Within DFT (PBEsol), Ag2InGaSe4 (I-4, #82) is found to have a frequency of the lowest Γ-point optical mode (negative values denote imaginary frequencies) of 25.22 cm⁻¹.
Nb4Pt (Fmmm, #69) was studied in DFT (PBEsol), where its frequency of the lowest Γ-point optical mode (negative values denote imaginary frequencies) equals 47.93 cm⁻¹.
In the lab, PtCoO2 (R-3m) shows a resistivity of 2.1 μΩ cm (delafossite, single crystal, in the basal plane, 295 K, four-probe a.c. transport) and a resistivity of 1.82 μΩ cm (in the basal plane, 295 K, ion-beam-patterned bars). PtCoO2 (R-3m, #166) was studied in r2SCAN meta-GGA, where its phonon-limited in-plane resistivity ρab at room temperature equals 2.359 μΩ cm, its ρc (phonon-limited, 300 K) equals 5067 μΩ cm, its λ equals 0.067 and its electronic MFP λe (T = 300 K) equals 64.61 nm.
Sr4ZnIn (P4/mmm, #123) (+2.4% uniaxial strain along [001], other dimensions held) was studied in HSE06 hybrid DFT, where its mean density of states in a window of roughly ±0.2 eV centred on EF equals 0.730 states/eV per atom, its strain energy Es equals 1.880 meV/atom and its stress along the uniaxial loading direction (positive for tension) equals 0.670 GPa.